Crystal & Space group & System & Method & Volume [Å³/atom] & lab value \\
\hline
La & P-3m1 & no spin & DFT (r2SCAN) & 38 & La (Fm-3m): volume = 37.03 Å³/atom (diffraction) \\
Ag16Cd7RhGe8Te8Se24 & P1 & - & r²SCAN+rVV10 & 27 & - \\
Al1 Ni6 Si1 & No. 123 & - & DFT (r2SCAN) & 11 & - \\
α-AgVO3 & C2/c & - & DFT (r2SCAN) & 14 & volume = 14.08 Å³/atom (diffraction) \\
Ga1 S2 Sc6 Te3 & No. 12 & - & r²SCAN+rVV10 & 22 & - \\
C4 Dy1 Gd1 & No. 65 & - & DFT (r2SCAN) & 14 & - \\
Ba2 Se4 V1 & No. 62 & - & DFT (r2SCAN) & 30 & - \\
LaN2 & C2/c & - & DFT (r2SCAN) & 15 & - \\
PdNb2O6 & C2/c & - & r²SCAN+U+rVV10 & 15 & - \\
Fe1 K2 Na1 O3 & No. 67 & - & DFT (r2SCAN) & 16 & - \\
Hg1 Mo12 O48 Zn11 & No. 5 & - & r²SCANh & 11 & - \\
Ca1 O16 Pb15 & No. 8 & - & HSE06+D3 & 18 & - \\
Hf1 O9 V3 & No. 9 & - & r²SCANh & 17 & - \\
B1 Nd3 O9 W1 & No. 173 & - & hybrid DFT (HSE06) & 13 & - \\
Ca7Mg24BeO32 & Cm & - & r²SCAN0 & 10 & - \\
Ag2 K1 S4 Sb1 & No. 121 & - & DFT (r2SCAN) & 25 & volume = 25.01 Å³/atom (diffraction) \\